DFT results

When PbMnSbO6 (space group P312) is calculated with HSE06, the electronic band gap at the HSE06 level is 0.00 eV.
In the lab, CuScS2 (P3m1) shows a band gap of 2.05 eV (powder, diffuse reflection spectroscopy). We ran HSE06 on trigonal CuScS₂ (space group P3m1) and found that its electronic band gap at the HSE06 level is 1.89 eV.